Simulation summary

| crystal | symmetry | experiment | functional | remark | calculated Eg [eV] |
|---|---|---|---|---|---|
| AgC₂N₃ | Cmcm | - | HSE06 | - | 3.80 |
| NbIrSb | F-43m | - | HSE06 | - | 0.00 |
| RbHg(NO2)3 | R3 | - | r²SCAN | - | 1.68 |
| In₂C₃N₆ | C2/m | - | HSE06 | - | 3.56 |
| NdSBr | P2₁/c | - | r²SCAN+D4 | 4f levels left out | 2.97 |
| RhNaRb₂F₆ | Fm-3m | - | HSE06 | - | 4.52 |
| SnSrAg₂Se₄ | I222 | - | HSE06 | - | 0.61 |
| LiAsSeS | Cc | - | HSE06 | - | 1.16 |
| Y₂H₅ | P4/mmm | - | r²SCAN | - | 0.00 |
| RbICl₄ | C2/c | - | DD-RSH-CAM with spin-orbit coupling | - | 4.74 |
| HgYCsTe₃ | Cmcm | - | HSE06 | - | 1.74 |
| WPbBa₂O₆ | R-3 | - | HSE06 | - | 3.07 |
| NbCsB₂O₆ | Cm | - | HSE06 | - | 4.82 |
| Ga₂Li₄Si₂O₉ | P1 | - | G0W0 with spin-orbit coupling | - | 7.41 |
| RhThH₅ | P-6m2 | - | r²SCAN | - | 0.00 |
| Hg₃Se₂Cl₂ | P-4m2 | Hg3Se2Cl2 (I213): band gap 3.2 eV (diffuse reflectance) | r²SCAN+rVV10 | - | 0.20 |